Simulation summary

crystal & symmetry & system & measured & theory & remark & result \\
\hline
monoclinic Ta$_{2}$Nb$_{4}$FeIr & Pm, monoclinic & using the Ta$_{2}$V$_{4}$FeIr cell parameters & - & N12 & - & calculated band gap E$_{g}$ 0.00 eV \\
VCu3 & P63/mmc & - & - & r²SCAN & not the ground state & Poisson's ratio (Hill) 0.338; longitudinal wave velocity of the polycrystalline aggregate 4.996 km/s; transverse acoustic velocity v$_{T}$ in polycrystalline form 2.471 km/s; Debye temperature from elastic constants 356.9 K \\
Sr2LaInTe4 & P2/m & - & - & r²SCAN & doubtful: the gap is so narrow that the bands may be inverted & average electron effective mass 0.46 m_e \\
tetragonal Ti$_{3}$In & I4/mmm, tetragonal & - & - & RPA@r2SCAN & - & formation energy per atom -0.17 eV atom⁻¹ \\
trigonal Ta$_{2}$TiSi$_{2}$C$_{5}$ & P3m1, trigonal & at 15 GPa & - & r²SCAN & - & volumetric change -6.341 % \\
monoclinic CaNb$_{2}$Se$_{6}$ & C2/m, monoclinic & - & - & r²SCAN & - & harmonic average of the effective mass of holes over crystal directions 0.460 m_e; Voigt–Reuss–Hill shear modulus 16.54 GPa; VRH Young's modulus 43.48 GPa; Poisson's ratio (Hill) 0.314; longitudinal wave velocity of the polycrystalline aggregate 3.649 km/s \\
POBr3 & Aem2 & - & - & rev-vdW-DF2 & - & harmonic average of the effective mass of holes over crystal directions 1.883 m_e \\
PdS & P63/mmc & - & - & r²SCAN & - & mean density of states in a window of roughly ±0.2 eV centred on E$_{F}$ 0.507 states/eV per atom \\
tetragonal UCuP$_{2}$ & P4/nmm, tetragonal & - & UCuP2 (I4/mmm): net moment 0.245 μB/atom (by magnetic measurements, on a single crystal) & r²SCAN & - & net spin moment 0.62 Bohr magnetons per atom \\
tetragonal Mn$_{4}$CoAl$_{5}$ & P4/mmm, tetragonal & ε$_{biax}$ = +1% in the (001) plane & - & WC & - & mean density of states in a window of roughly ±0.2 eV centred on E$_{F}$ 0.487 states/eV per atom; spin polarization P close to the Fermi level -31.14 %; largest local magnetic moment (spin contribution) 2.402 Bohr magnetons \\
Mn2IrCo2PdGa2 & P-4m2 & -1.2% biaxial strain in the (001) plane & - & r²SCAN & - & out-of-plane strain normal to (001) 1.691 % \\
Ti2GeN & P63/mmc & +2.25% shear strain between [0001] and [1-100] & - & OFR2 & - & mean density of states in a window of roughly ±0.2 eV centred on E$_{F}$ 0.525 states/eV per atom; E$_{strain}$ 2.544 meV/atom; shear stress τ 2.879 GPa \\
MgZnMo2N4 & P-3m1 & - & - & r²SCAN & - & cell volume per atom 9.9 Å³/atom \\
tetragonal MgCu$_{2}$GeSe$_{4}$ & I$\bar{4}$, tetragonal & - & - & LDA & - & strong-absorption onset (α = 10 μm⁻¹) 1.077 eV; spectral reflectance at 589 nm 26.81 %; n(589 nm) 2.800; extinction coefficient k at 589 nm 0.929; n(193 nm) 2.197; extinction coefficient k at 193 nm 2.244 \\
orthorhombic Na$_{4}$Ga$_{3}$Ge & Pmm2, orthorhombic & - & - & vdW-DF2 & - & mean density of states in a window of roughly ±0.2 eV centred on E$_{F}$ 0.421 states/eV per atom \\
orthorhombic Mn$_{5}$Co$_{6}$In & Cmmm, orthorhombic & - & - & PBEsol & - & cell volume per atom 11.6 Å³/atom \\